First-principles data

With HSE06 hybrid DFT, we obtain for neutral Te on the Sc site (Te_Sc) in Sc1 Te1 (P4/nmm) (32-atom supercell, Sc-rich conditions) (remark: doubtful: it includes the strain energy of another functional's geometry) a defect formation energy of 3.42 eV.
With GGA-PBEsol, we obtain for a substitutional N impurity at the O site (N_O) (site 2 of 6) in ordered Mg0.5Zn0.5O (Pm) (1 of 16 replaced) (remark: doubtful) a calculated widest gap near the Fermi level of 1.351 eV. Experimentally, Mg0.5Zn0.5O (alloy) has a band gap of 4.5 eV (film, metastable solid solution).
Calculations on a neutral Zr vacancy (site 1 of 3) in HfZr3Ta2N6 (Cm) (36-atom cell) with r2SCAN meta-GGA yield a density of states within about 0.4 eV of the Fermi level of 0.269 states/eV per atom.
With GGA-PBEsol, we obtain for the (010) surface of SrW2O6 (C2/m) (4.4 Å film) an electron affinity of 3.88 eV.
Calculations on a substitutional Mo impurity at the Rh site (Mo_Rh) in L12 VRh3 (1 of 24 replaced) with r2SCAN meta-GGA yield a substitution energy of 0.68 eV.
Calculations on LaPrSc2Pt4Ge4 (C2/m) with GGA-PBEsol yield a density of 10.45 g/cm³, a mean distance to the nearest neighbour of 2.680 Å, a lattice constant a of 15.86 Å, a lattice constant b of 4.345 Å, a lattice constant c of 7.550 Å and a β of the conventional cell of 118.4 °.
Calculations on Fe1 Ta3 (Pm-3n) with r2SCAN+rVV10 yield a volume of 15.9 Å³ per atom.
With EV93, we obtain for a substitutional P impurity at the Te site (P_Te) in O1 Sr2 Te1 (P4/nmm) (1 of 8 replaced) (remark: doubtful: differences from other cells or methods may come from unequal k-meshes, smearings or other settings) a largest spin moment on one atom of 0.300 μB.
With MS-B86bl, we obtain for a (10-11)-oriented surface of Ag2 Ca1 Li2 P2 (R-3m) (t_film = 7.3 Å) an ionization potential of 3.28 eV.
Calculations on Au1 In1 Te2 (I-42m) with MACE-MPA-0+D3(BJ) (machine-learned potential) yield a shear modulus (Hill average) of 11.10 GPa, a Young's modulus (Hill average) of 29.59 GPa, an elastic constant C11 of 40.56 GPa, an elastic constant C12 of 31.05 GPa, an elastic constant C13 of 19.85 GPa and an elastic constant C33 of 43.43 GPa.
With HSE06 hybrid DFT, we obtain for Cd2 Mg4 S1 Se6 Te1 Zn2 (Cm) a calculated band gap of 2.10 eV.
With HSE06 hybrid DFT, we obtain for Gd substituting for Hf in HfSi2 (C2/c) (1 in 10) a substitution energy of 0.44 eV.
Calculations on Mo substituting for In in YInO3 (P63cm) (1 in 6) with HSE06 hybrid DFT yield a lattice constant a of 6.271 Å, a lattice constant c of 12.21 Å, a mean distance from the doped site to its 5 nearest neighbours of 1.943 Å and a change in volume per atom of -0.977 %.
Calculations on Fe3 Ga4 Mn4 Ni4 Ru1 (P-43m) with r2SCAN meta-GGA yield a net moment of 1.03 μB per atom.
With GGA-PBEsol, we obtain for neutral Cu on the Sn site (Cu_Sn) in Cu2 Sn1 Zr1 (P6_3/mmc) (32-atom simulation cell, with respect to the elemental phases) a defect formation energy of 0.53 eV.
With GGA-PBEsol, we obtain for a (1 0 0)-oriented surface of Ni2 Sn1 Ti2 (P4_2/mnm) (t_film = 6.7 Å) a calculated band gap of 0.00 eV.
Calculations on Al1 Hf1 In1 Ti1 (I4/mmm) with r2SCAN meta-GGA yield a volume of 18.7 Å³ per atom.
Calculations on Na3 Nb1 Se4 (I-43m) with vdW-DF2 yield a calculated widest gap near the Fermi level of 1.288 eV and a calculated gap between filled and empty levels of 1.288 eV.
Calculations on neutral Ga on the Pd site (Ga_Pd) in Ba1 Ga6 Pd1 (P4/mmm) (32-atom simulation cell, with respect to the elemental phases) with SOGGA11 (remark: doubtful: it includes the strain energy of another functional's geometry) yield a defect formation energy of 1.34 eV.
With HSE06 hybrid DFT, we obtain for a substitutional Cu impurity at the Zn site (Cu_Zn) in ordered Cd0.8Zn0.2O (R3m) (1 of 4 replaced) a calculated widest gap near the Fermi level of 1.114 eV, a calculated gap between filled and empty levels of 1.114 eV, a net spin moment of the cell of 1 μB and a largest spin moment on one atom of 0.748 μB. Experimentally, Cd0.8Zn0.2O (alloy, Fm-3m) has an optical gap of 2.52 eV (film, Optical gap).
With HISS, we obtain for the (001) surface of UB12 (Fm-3m) (11.1 Å film) a density of states within about 0.2 eV of the Fermi level of 0.148 states/eV per atom.
Calculations on Sm substituting for Y in YScGa (P4/nmm) (1 in 8) with GGA-PBEsol yield a spin polarisation near the Fermi level of 28.69 % and a largest spin moment on one atom of 5.664 μB.
Calculations on a neutral V vacancy in Ag3VSe4 (P-43m) (32-atom cell) with PBEsol+DMFT yield a largest lasting moment of a d shell in the paramagnet of 0.075 μB and a largest instantaneous moment of a d shell of 1.748 μB.
Calculations on Ag2 Mg1 Se4 Ti1 (I-4) with r2SCAN meta-GGA yield an elastic constant C13 of 46.42 GPa, an elastic constant C33 of 59.47 GPa, an elastic constant C44 of 13.04 GPa, a Poisson's ratio (Hill average) of 0.402, a longitudinal speed of sound in a polycrystal of 3.708 km/s and a transverse speed of sound in a polycrystal of 1.503 km/s.